Task: estimate the DFT-PBE result for cubic Laves phase NbCr₂ (+1% equibiaxial strain in (001)).
Answer: volume 14.0 Å³/atom
Measurements on unstrained NbCr2 (Fd-3m) find a volume of 14.13 Å³/atom (diffraction).

Q: What does HSE06@PBE give for Hf₂SnGeO₈ in Cmmm?
A: The calculated smallest direct gap is 3.799 eV.

Q: What does DFT-PBE give for Mg₃Sb₂P₄ in P-43m?
A: The density of states within about 0.2 eV of the Fermi level is 0.210 states/eV per atom.

Task: estimate the PBE+SOC result for WGeSi in I4mm (+1.5% equibiaxial strain in (100)).
Answer: density of states within about 0.2 eV of the Fermi level 0.200 states/eV per atom and mean Fermi velocity 4.509 10⁵ m/s

Task: estimate the DFT (LDA) result for GeSi₇ in R3m (-2% equibiaxial strain in (0001)).
Answer: volume 19.5 Å³/atom

Q: What does DFT-PBEsol give for Sr₄ZrTi₃O₁₂ in Pmmm (+1% biaxial strain in (010), no Poisson relaxation)?
A: The mean electron effective mass is 0.60 m_e.

Task: estimate the MACE-MPA-0 (machine-learned potential) result for CuCdZnO3 in Imm2 (remark: doubtful: it relaxed to a cell whose proportions differ from the given one's by over 8%).
Answer: shear modulus (Hill average) 21.14 GPa, Young's modulus (Hill average) 58.84 GPa, Poisson's ratio (Hill average) 0.391, longitudinal speed of sound in a polycrystal 4.453 km/s, transverse speed of sound in a polycrystal 1.881 km/s and elastic Debye temperature 266.6 K

Task: estimate the DFT (LDA) result for Zn₂Sn₃O₈ in C2/m.
Answer: volume 12.0 Å³/atom

Task: estimate the rigid-ion Morse (force field) result for SnSiO₄ in P6₃ (-3% equibiaxial strain in (0001)).
Answer: volume 21.5 Å³/atom

Task: estimate the PBE0@PBE result for RbNaO8I2 in R-3m.
Answer: calculated band gap 5.14 eV

Task: estimate the DFT-r2SCAN result for Ti2Ga in P63/mmc.
Answer: volume 16.0 Å³/atom
Experiment gives Ti2Ga (P63/mmc) a volume of 16.15 Å³/atom (diffraction).

Task: estimate the DFT-PBE result for Mn₂ZnAl in P4/mmm (under uniaxial strain of +1.6% in the [001] direction).
Answer: density of states within about 0.2 eV of the Fermi level 0.684 states/eV per atom, mean Fermi velocity 3.782 10⁵ m/s, spin polarisation near the Fermi level -45.55 % and largest spin moment on one atom 2.557 μB

Task: estimate the PET-OMAD-S (machine-learned potential) result for La2Pd2ZnSn in Pc.
Answer: bulk modulus 67 GPa

Q: What does DFT-PBEsol give for Li₂CoCl₄ in Cmmm (under uniaxial strain of +0.5% in the [010] direction)?
A: The largest spin moment on one atom is 2.463 μB, the energy relative to the unstrained cell is 0.056 meV/atom and the uniaxial stress, positive in tension is 0.195 GPa.
In experiments on unstrained Li2CoCl4 (low temperature orthorhombic, Cmmm), the ordered moment is 2.19 μB (for Co, 3.5 K, neutron powder diffraction).

Task: estimate the DFT-r2SCAN result for MgCd2S3 in P63mc (at 4.5 GPa).
Answer: volume 23.0 Å³/atom

Q: What does r2SCAN+rVV10 give for NiAs-type MoN in P63/mmc (at 5 GPa)?
A: The volume is 9.8 Å³/atom.
In experiments on MoN (P63mc) at ambient pressure, the volume is 10.01 Å³/atom (diffraction).

Q: What does r2SCAN+rVV10 give for TaTi₄C₅ in R-3m (+1.5% equibiaxial strain in (0001))?
A: The calculated band gap is 0.00 eV.

Q: What does DFT-r2SCAN give for Ba₃SrZr₂O₈ in Amm2 (remark: doubtful)?
A: The mean electron effective mass is 0.55 m_e.

Task: estimate the DFT (LDA) result for Pb₅S₃Te₂ in I4/mmm.
Answer: volume 28.2 Å³/atom

Q: What does DFT-PBE give for Mg4Pt4NiSn6 in R3m?
A: The formation energy is -0.57 eV/atom.

Q: What does PBE+U give for Gd₃Pt₈Sn₃ in Pnnm?
A: The volume is 20.2 Å³/atom.

Task: estimate the DFT (LDA) result for ThMn2Si2 in I4/mmm (remark: not the ground state).
Answer: net magnetic moment 0.60 μB/atom

Q: What does MACE-MPA-0 (machine-learned potential) give for CdZnHf₂O₆ in R3?
A: The formation energy is -2.71 eV/atom.

Q: What does DFT-r2SCAN give for Ge₃Si₃N₈ in Imm2?
A: The lattice constant a is 5.630 Å, the lattice constant b is 5.654 Å, the lattice constant c is 7.981 Å, the density is 5.414 g/cm³, the mean distance to the nearest neighbour is 1.853 Å and the shortest distance from N to its first shell of neighbours is 1.789 Å.

Q: What does DFT-PBEsol give for In₄Al₃P₃As₄ in R3m (+1% biaxial strain in (0001), no Poisson relaxation)?
A: The hole mass (harmonic mean over directions) is 0.131 m_e, the energy relative to the unstrained cell is 2.395 meV/atom and the mean in-plane stress, positive in tension is 1.550 GPa.

Task: estimate the rigid-ion Morse (force field) result for Zn4GeSiO8 in I-4 (+4.5% uniaxial strain along [100]).
Answer: volume 11.8 Å³/atom

Task: estimate the DFT-PBEsol result for TlGaBi₂ in P4/mmm (remark: doubtful: the k-mesh, or the interpolation on it, may be too coarse).
Answer: density of states within about 0.2 eV of the Fermi level 0.475 states/eV per atom and mean Fermi velocity 7.023 10⁵ m/s

Task: estimate the GFN1-xTB (tight binding) result for Ga₃AlN₄ in P3m1 (under uniaxial strain of -0.8% in the [0001] direction).
Answer: energy relative to the unstrained cell 0.444 meV/atom and uniaxial stress, positive in tension -1.405 GPa

Task: estimate the SevenNet-0 (machine-learned potential) result for In₂GaAlO₆ in R3 (+0.8% equibiaxial strain in (0001)).
Answer: volume 11.2 Å³/atom

Q: What does HSE06+D3(BJ) give for MgZn₃O₄ in Cm (under uniaxial strain of +3% in the [001] direction)?
A: The calculated smallest direct gap is 2.876 eV.
Experiment gives MgZn3O4 (alloy, P63mc) a band gap of 3.83 eV (film, optical absorption).

Task: estimate the DFT-PBEsol result for CsRbBi2F8 in P2/m (+1% biaxial strain in the (010) plane, other dimensions held).
Answer: mean distance to the nearest neighbour 2.413 Å, shortest distance from F to its first shell of neighbours 2.237 Å and longest distance from F to its first shell of neighbours 2.593 Å

Task: estimate the MACE-MPA-0+D3(BJ) (machine-learned potential) result for Al₃P₂As in P3m1.
Answer: lowest optical phonon at the zone centre (negative if imaginary) 80.06 cm⁻¹